DFT results

DFT-HSE06 run on monoclinic Ge3N8Si2Sn (Pm) (remark: doubtful: it includes the strain energy of another functional's geometry) finished: mixing enthalpy with respect to P-6 Ge3Si3N8 and P-6 Ge3Sn3N8 = 59.35 meV atom⁻¹
DFT (LDA) run on rock-salt NTi (Fm-3m), point defect Se_N, 1-in-16 replacement (remark: doubtful: it includes the strain energy of another functional's geometry) finished: substitutional energy = 5.86 eV
DFT-r2SCAN run on monoclinic As6GaIn5(010) slab (Cm), t_film = 19.4 Å (remark: doubtful: it includes the strain energy of another functional's geometry) finished: specific surface energy = 0.58 J/m²
PBE+D3(BJ) run on VSSe (P3m1), sheet, 3 layers finished: cleavage energy = 0.66 J/m²
DFT-r2SCAN run on La (I4/mmm), Zr substituting for La, 1 in 36 finished: density of states within about 0.4 eV of the Fermi energy = 1.563 states/eV per atom
r²SCAN+D3(BJ) run on wurtzite GaP, point defect Vac_Ga (q = 0), -1.5% biaxial strain in the (0001) plane, 36-atom supercell finished: M_tot per cell = 1.074 μ_B, largest local spin magnetic moment μ_spin = 0.119 μ_B
DFT-PBEsol run on cubic AsCu6Pt (Fm-3m), point defect Cd_Pt, 1-in-4 replacement finished: density of states within about 0.4 eV of the Fermi energy = 0.369 states/eV per atom
PET-OMat-S (machine-learned potential) run on trigonal PtS2Se2Sn (P3m1), point defect Sn_S (q = 0) (next to 3 Sn), 24-atom supercell, referenced to the pure elements (remark: doubtful: it includes the strain energy of another functional's geometry) finished: formation energy = 1.52 eV
DFT-PBE run on LaGeSi (I-4m2), (100) surface, 4.3 Å film finished: mean distance to the closest neighbouring atom = 2.668 Å, slab thickness between the outermost nuclei = 2.939 Å, closest atom–atom distance = 2.447 Å
MACE-MPA-0 (machine-learned potential) run on 4H-Ge (P63/mmc), As substituting for Ge (site 2 of 2), 1 in 32 finished: substitutional energy = 0.08 eV
HSE06@PBE run on orthorhombic MgO2Zn(100) slab (Pmn2_1), t_film = 4.9 Å finished: computed band gap = 3.98 eV [lab value: MgO2Zn (alloy, P63mc): band gap 4.5 eV (film)]
r²SCAN+D3(BJ) run on S3Sb4Te3, point defect Vac_S (q = 0) (3-fold site) in a sheet, supercell size: 20 atoms finished: CBM depth below vacuum = 4.55 eV